First-principles data

Calculations on the indium monochloride(001) surface in Cmcm (13.4-Å-thick slab) with rSCAN (remark: doubtful: it includes the strain energy of another functional's geometry) yield a surface energy of 0.13 J/m².

Calculations on the bismuth antimonide(11-20) surface in R3m (13.3-Å-thick slab) with r2SCAN yield an ionization potential of 4.56 eV.

With PBEsol, we obtain for the Pb5S4Te(110) surface in I4/m (6.7-Å-thick slab) an electron affinity of 3.47 eV.

With PBEsol, we obtain for the Ni2CoSi6(10-10) surface in P-3m1 (6.6-Å-thick slab) a density of states within about 0.2 eV of the Fermi level of 0.534 states/eV per atom.

Calculations on the (001) surface of tetragonal BaO2 in I4/mmm (10.4 Å film) with MS2 yield a computed smallest direct gap of 2.792 eV.

Calculations on the (11-20) surface of YLuO3 in P63/mmc (7.3 Å film) with AM05 (remark: doubtful: it includes the strain energy of another functional's geometry) yield a surface energy of 1.24 J/m².

With PET-OMat-S (machine-learned potential), we obtain for cobalt tribromide in P6_3/mcm (remark: doubtful: it includes the strain energy of another functional's geometry) an energy of formation of -0.50 eV per atom.

With PET-OMat-S (machine-learned potential), we obtain for the CoMo2(101) surface in I4/mcm (7.4-Å-thick slab) a surface energy of 2.87 J/m².

With PBEsol, we obtain for Cs4BrCl3 in Im-3m a static permittivity of 8.8.

Calculations on ThCr2Si2-type Rh2BaAs2 with MACE-MPA-0 (machine-learned potential) yield an energy of formation of -0.83 eV per atom.

Calculations on the (110) surface of TiAl in Pmmm (4.7 Å film) with LDA yield a computed band gap of 0.00 eV. Experiment gives bulk TiAl (P4/mmm) a band gap of 0 eV (metallic, no gap).

With PBE, we obtain for dolomite-type BaB2TiO6 a mean electronic relative permittivity of 4.094, a long-wavelength refractive index (mean over directions) of 2.023 and a birefringence (extraordinary less ordinary index) of -0.276.

Calculations on Al2In3As4Sb in R3m with PBE+D3 (remark: doubtful: it includes the strain energy of another functional's geometry) yield an energy of formation of -0.27 eV per atom.

Calculations on a neutral Al vacancy defect (Vac_Al) in AlInScN3 in P3m1 (24-atom cell, chemical potentials of the pure elements) with LDA yield a defect formation energy of 7.84 eV.

Calculations on a two-dimensional (2D) nanosheet of Ga2TeSe with PBE (remark: doubtful) yield an electron affinity of 3.96 eV.

With r2SCAN, we obtain for a neutral C interstitial defect (C_i) in Al7Cu in P2/m (calculated in a cell of 32 atoms) a density of states within about 0.4 eV of the Fermi level of 0.360 states/eV per atom.

With SCAN, we obtain for substitutional Zn on the Cu site (Zn_Cu) in copper aluminium ditelluride in R-3m (1 out of 7) (remark: doubtful: it includes the strain energy of another functional's geometry) a substitution energy of -0.46 eV.

With LDA, we obtain for the nickel diarsenide(110) surface in Fm-3m (8.3-Å-thick slab) a density of states within about 0.2 eV of the Fermi level of 0.455 states/eV per atom.

With PBEsol, we obtain for a (0001)-oriented slab of elemental antimony (thickness of about 15 Å, with substitution of the outermost Sb by As) a density of states within about 0.2 eV of the Fermi level of 0.158 states/eV per atom.

With PBE, we obtain for cubic perovskite strontium hafnium oxide a volume of 14.4 Å³ per atom.

With LDA, we obtain for the Al5Ni2(11-20) surface in R-3m (5.6-Å-thick slab) a mean distance to the nearest neighbour of 2.390 Å, a distance between the film's outermost nuclei of 4.381 Å and a shortest distance between two atoms of 2.286 Å.

Calculations on the hexagonal close-packed nickel(0001) surface (4.0-Å-thick slab) with LDA yield a density of states within about 0.2 eV of the Fermi level of 1.918 states/eV per atom, a spin polarisation near the Fermi level of -81.29 % and a largest spin moment on one atom of 0.683 μB.

Calculations on substitutional B on the Si site (B_Si) (site 1 of 2) in Sn2Si3Ge5 in I-4m2 (1 out of 9) with PBEsol yield a lattice constant a of 4.026 Å, a lattice constant c of 28.88 Å, a mean distance from the doped site to its 4 nearest neighbours of 2.155 Å and a change in volume per atom of -2.716 %.

With PBE, we obtain for In7AlP6As2 in C2 a mean distance from In to its 4 nearest neighbours of 2.603 Å and a mean distance from Al to its 4 nearest neighbours of 2.417 Å.

With MACE-MPA-0 (machine-learned potential), we obtain for GaAl2InAs3Sb in Cm a volume of 26.4 Å³ per atom.

With PBE, we obtain for the Zr3Hf(11-20) surface in P-6m2 (6.4-Å-thick slab) a work function of 3.31 eV.

With PBE, we obtain for the AlZnV2(110) surface in P4/mmm (9.1-Å-thick slab) (remark: doubtful: it includes the strain energy of another functional's geometry) a surface energy of 1.83 J/m².

With HSE06@PBE, we obtain for the AlInN2(11-20) surface in P3m1 (6.6-Å-thick slab) an ionization potential of 6.20 eV.

With LDA, we obtain for InAlSc3N5 in Imm2 a hole mass (harmonic mean over directions) of 0.463 m_e.

Calculations on CrAsBr in P3m1 with LDA yield a mean Fermi velocity of 1.915 10⁵ m/s and a largest spin moment on one atom of 2.536 μB.

Calculations on a neutral Cl interstitial in ZrCl3 in P63/mcm (24-atom cell, Cl-rich) with PET-OMat-S (machine-learned potential) (remark: doubtful: it includes the strain energy of another functional's geometry) yield a defect formation energy of -0.57 eV.

With HSE06@PBE, we obtain for a two-dimensional (2D) nanosheet of MoWTe4 in C2/m (1 ML) an electron affinity of 3.26 eV.